formula  space group  system  theory  remark  result  experimental value
AlAg$_8$  I4/mmm  -  GFN1-xTB (tight binding)  -  bulk modulus K 101 GPa  -
MgSe  P3m1  -  GGA-PBEsol  -  static relative permittivity 7  -
B$_3$P$_2$Sb  P-4m2  -  GGA-PBEsol  -  lowest zone-center optical phonon frequency (negative if imaginary) 100.5 cm-1  -
AcNaSbH  P-6m2  [0001] axis strained uniaxially by +2%  DSH+SOC  -  calculated minimum direct band gap 1.471 eV  -
Sn  P2$_1$/m  -  r²SCAN  -  volume per atom 37 Å^3/atom  Sn (I41/amd): volume 27.06 Å³/atom (298 K, diffraction)
TiAs2S6  R3  -  r2SCAN+D3(BJ)-ATM  -  ΔE$_f$ -0.5 eV per atom  -
CuW  Pmmn  -  GGA-PBEsol  -  calculated bandgap 0.0 eV  -
Ca2FeO3  Immm  -  r²SCAN  doubtful; without LO-TO splitting  highest Γ-point phonon frequency 655 cm-1  -
MgCaAsN$_3$  P2$_1$  -  r²SCAN  -  mean Mg–neighbor distance (4 nearest neighbors) 2.082 Å; mean Ca–neighbor distance (4 nearest neighbors) 2.422 Å  -
PbHgCu$_2$S$_4$  I-42m  -  r²SCAN  -  N(E) within ~0.2 eV of E$_F$ 0.247 states/eV per atom  -
Be$_4$HgS$_5$  I-4m2  [110] axis strained uniaxially by -2%  PBE0  -  calculated minimum direct band gap 3.792 eV  -
ordered Ga$_{0.5}$Al$_{0.5}$N  R3m  +2% (0001) biaxial strain  r²SCAN  without LO-TO splitting  highest Γ-point phonon frequency 715 cm-1  -